Simulation summary

Formula & Symmetry & Theory & Result & lab value \\
\hline
fluorite-type AuGa2 & - & HSE06+D3 & length of lattice vector a 5.999 Å & a = 6.063 Å (fluorite) \\
scheelite-type BaMoO4 & - & LAK & length of lattice vector a 5.646 Å; unit-cell parameter c 12.831 Å & a = 5.56 Å (powder XRD) \\
NiWO4 & P2/c & AM05 & length of lattice vector a 4.534 Å; b-axis length 5.619 Å; unit-cell parameter c 4.893 Å; beta 90.00 ° & a = 4.599, b = 5.664, c = 4.91 Å (powder X-ray diffraction, on the paper's own axes) \\
α-SeSn & - & optB88-vdW & length of lattice vector a 11.757 Å; b-axis length 4.208 Å; unit-cell parameter c 4.545 Å & a = 11.48, b = 4.15, c = 4.43 Å (orthorhombic Pnma layered, ceramic, 300 K, Pnma setting, XRD, on the paper's own axes) \\
cubic B6Yb & Pm-3m, #221 & MS2 & length of lattice vector a 4.094 Å & a = 4.14 Å (cubic) \\
A15 AuZr3 & - & AM05 & length of lattice vector a 5.446 Å & a = 5.486 Å (diffraction) \\
LaIr2 & Fd-3m & DFT-LDA & length of lattice vector a 7.590 Å & a = 7.686 Å (C15 Cu2Mg type) \\
tetragonal Cs5P5Se12 & P-4, #81 & r2SCAN-L & length of lattice vector a 14.139 Å; unit-cell parameter c 7.607 Å & a = 13.968, c = 7.546 Å (292 K, diffraction) \\
alpha-Fe & - & BLYP & length of lattice vector a 2.873 Å & a = 2.86 Å \\
xenotime O4PTb & - & HSEsol & length of lattice vector a 6.880 Å; unit-cell parameter c 5.995 Å & a = 6.942, c = 6.064 Å (diffraction) \\
layered perovskite La2O7Ti2 & P2_1, #4 & revPBE & length of lattice vector a 7.787 Å; b-axis length 5.705 Å; unit-cell parameter c 13.440 Å; beta 98.30 ° & a = 7.81, b = 5.55, c = 13.02 Å (X-ray diffraction, on the paper's own axes) \\
cubic B6Gd & Pm-3m, #221 & vdW-DF-cx & length of lattice vector a 4.105 Å & a = 4.106 Å (CaB6 type) \\